Simulation summary

PET-MAD-S 1.6 (machine-learned potential) run on CaRh₂GaSi [I4mm], at 5 GPa finished: volume = 17 Å³/atom
N12 run on BaPbW₂O₈ [I4̄m2] finished: volume = 18 Å³/atom
r2SCAN+D4 run on Sr₂CaS₃ [P3̄m1] finished: volume = 26 Å³/atom
PET-OMat-S (machine-learned potential) run on SrIrZn [P6̄m2] finished: volume = 23 Å³/atom
r2SCAN meta-GGA run on GaAlSSe₂ [Cc], (001) biaxial strain, ε = -3% finished: volume = 23 Å³/atom
DFT (PBEsol) run on Ti₂Mo₂Ru [I4/mmm] finished: volume = 15 Å³/atom
HSEsol+SOC run on Ta₂IrAl₃ [P6₃/mmc] finished: volume = 15 Å³/atom
HSE06 hybrid DFT run on gallium mononitride finished: volume = 11 Å³/atom [measured: volume = 11.52 Å³/atom (diffraction)]
OFR2 run on Ti₂Ru [Cmcm] finished: volume = 15 Å³/atom
rMS-RPBEl run on La₂Bi [I4/mmm] finished: volume = 34 Å³/atom
r2SCAN meta-GGA run on AuPd₄ [I4/mmm] finished: volume = 16 Å³/atom
DFT (PBEsol) run on In3GaSbAs3 [Amm2], +2.4% biaxial strain in the (100) plane finished: volume = 29 Å³/atom